First-principles data

compound & space group & case & measured & functional & remark & result \\
\hline
full-Heusler Fe2TaAl & Fm-3m & (111)-oriented surface, no spin & - & DFT-r2SCAN & may be polar & surface energy per unit area 3.83 J m⁻² \\
hexagonal Ac3AgSiSe7 & P6_3 & - & - & r²SCAN+rVV10 & - & bulk modulus B 56 GPa \\
hexagonal Hf4Tl3C2 & P-6m2 & (0001)-oriented surface & - & DFT-r2SCAN & - & electron work function 4.34 eV \\
cubic Fe6Sn23 & Fm-3m & (111)-oriented surface & - & DFT-r2SCAN & - & r²SCAN adsorption energy E_ads of molecularly adsorbed H2O -0.15 eV \\
tetragonal PrRu2Si2 & I4/mmm & - & - & DFT-r2SCAN & - & r2SCAN electron-phonon resistivity at 300 K in the lowest-resistivity direction 9.31 μΩ·cm; resistivity ratio of the least conductive to the most conductive direction at the r2SCAN level 2.13; phonon-limited resistivity at 77 K from the Ziman formula (r2SCAN) 1.95 μΩ·cm; r2SCAN relative temperature coefficient of the electron-phonon resistivity, d(ln ρ)/dT, at 300 K 0.382 % per K; Drude relaxation time at 300 K (r2SCAN) 15.7 fs; intraband plasma energy at the r2SCAN level 4.65 eV \\
WC-type ZrTe & - & - & volume 23.68 Å³/atom (diffraction) & r²SCAN+rVV10 & - & volume 24.0 Å3/atom \\
monoclinic La2TiVO6 & P2_1/c & (010)-oriented surface & - & DFT-r2SCAN & - & surface energy per unit area 1.32 J m⁻² \\
monoclinic Mg3WN4 & Pm & - & - & DFT-HSE06 & - & computed VBM–CBM gap 4.30 eV \\
monoclinic Co8Mn7CrS16 & P2 & - & - & DFT-r2SCAN & - & mass per unit volume 3.81 g/cc; energy relative to the most stable decomposition products 43 meV/atom; cohesive energy 4.25 eV atom⁻¹ \\
η2-CuAl & - & (311)-oriented surface & - & DFT-r2SCAN & - & electron work function 4.67 eV \\
TiSiAs & Pnma & - & - & DFT-r2SCAN & - & volume 15.8 Å3/atom \\
triclinic Bi7Ta3O18 & P1 & - & Bi7Ta3O18 (phase not stated): density 9.395 g/cm³ (from XRD lattice parameters) & DFT-r2SCAN & - & mass per unit volume 9.28 g/cc; energy relative to the most stable decomposition products 2 meV/atom; cohesive energy 5.27 eV atom⁻¹ \\